Calculated properties

When zincblende SiGe (-1% strain applied along the [111] axis) is calculated with HSE06, the theoretical E<sub>g</sub>^dir is 2.564 eV.
We ran HSE06 on Ti<sub>2</sub>PbCaO<sub>6</sub> (space group P4/mmm) and found that its theoretical E<sub>g</sub>^dir is 3.453 eV.
When unstrained CdTe (cubic, F-43m) is measured, the band gap is 1.45 eV. When zincblende CdTe (space group F-43m) (-1% strain applied along the [001] axis) is calculated with LDA, the theoretical E<sub>g</sub>^dir is 0.379 eV.
When Sr<sub>2</sub>KAsBr<sub>2</sub> (space group P-6m2) is calculated with GW (G₀W₀@LDA), the theoretical E<sub>g</sub>^dir is 0.990 eV.
We ran PBE on Te<sub>8</sub>S (space group C2) and found that its theoretical E<sub>g</sub>^dir is 0.448 eV.
When unstrained SiC (cubic, F-43m) is measured, the smallest direct gap is 6.0 eV (300 K). We ran GW (G₀W₀@PBE) on 2H-SiC (space group P6<sub>3</sub>mc) (+1% (0001) biaxial strain) and found that its theoretical E<sub>g</sub>^dir is 4.813 eV.
Measurements on Ge2Sb2Te5 (P-3m1) find an optical gap of 0.5 eV (hexagonal). When hexagonal Ge2Sb2Te5 (space group P-3m1) is calculated with HSE06, the theoretical E<sub>g</sub>^dir is 0.546 eV.
When TiSiC<sub>2</sub> (space group P3m1) is calculated with WC, the theoretical E<sub>g</sub>^dir is 0.923 eV.
We ran HSE06@PBE on a 2D sheet of SnPbO<sub>2</sub> and found that its theoretical E<sub>g</sub>^dir is 3.430 eV.
In experiments on CuCl (F-43m), the band gap is 3.4 eV. When CuCl (space group P4/nmm) is calculated with HSE06, the theoretical E<sub>g</sub>^dir is 1.757 eV.
We ran PBEsol on SrMg2Bi2 (space group P-3m1) and found that its theoretical E<sub>g</sub>^dir is 0.512 eV.
Experiment gives unstrained NaTaO3 (orthorhombic perovskite, Pnma) a band gap of 4.0 eV. When orthorhombic NaTaO3 (space group Pnma) (-2% uniaxial strain along [001]) is calculated with HSE06@PBE, the theoretical E<sub>g</sub>^dir is 4.432 eV.
When AgLiCSe<sub>3</sub> (space group Cc) is calculated with PBEsol, the theoretical E<sub>g</sub>^dir is 1.254 eV.
We ran GW (G₀W₀@PBE) on MoWTe<sub>4</sub> (space group P-6m2) and found that its theoretical E<sub>g</sub>^dir is 1.252 eV.
We ran GW (G₀W₀@PBE) on AlGa<sub>2</sub>InO<sub>6</sub> (space group R3) (-1.5% (0001) biaxial strain) and found that its theoretical E<sub>g</sub>^dir is 4.370 eV.
When Al<sub>2</sub>GaYN<sub>4</sub> (space group P-42m) (under +5.4% shear between [110] and [001]) is calculated with GW (G₀W₀@PBE), the theoretical E<sub>g</sub>^dir is 3.525 eV.
We ran PBE on Au<sub>6</sub>KRbS<sub>4</sub> (space group Cm) and found that its theoretical E<sub>g</sub>^dir is 1.415 eV.
When rocksalt CsF is calculated with PBE0, the theoretical E<sub>g</sub>^dir is 8.293 eV.
When a 2D sheet of Bi<sub>2</sub>Te<sub>3</sub> is calculated with HSE06, the theoretical E<sub>g</sub>^dir is 1.859 eV.
We ran LDA on InScYN<sub>3</sub> (space group I4mm) and found that its theoretical E<sub>g</sub>^dir is 0.490 eV.
Experiment gives unstrained ZrBaO3 (cubic perovskite, Pm-3m) a smallest direct gap of 4.89 eV (UV-visible transmittance). When cubic ZrBaO<sub>3</sub> (+2% [111] uniaxial strain, lateral dimensions fixed) is calculated with HSE06@PBE, the theoretical E<sub>g</sub>^dir is 5.177 eV.
When Al<sub>2</sub>Ga<sub>3</sub>InN<sub>6</sub> (space group Pm) (-1% strain applied along the [010] axis) is calculated with HSE06@PBE, the theoretical E<sub>g</sub>^dir is 2.644 eV.
We ran LDA on MgAgAs-type NiLuSb (+1.2% (111) biaxial strain) (remark: doubtful: the gap is so narrow that the bands may be crossed or inverted) and found that its theoretical E<sub>g</sub>^dir is 1.211 eV.
When a 2D sheet of WSSe (uniaxially strained by +1.5% along a shortest lattice vector, transverse dimensions unchanged) is calculated with HSE06, the theoretical E<sub>g</sub>^dir is 2.218 eV.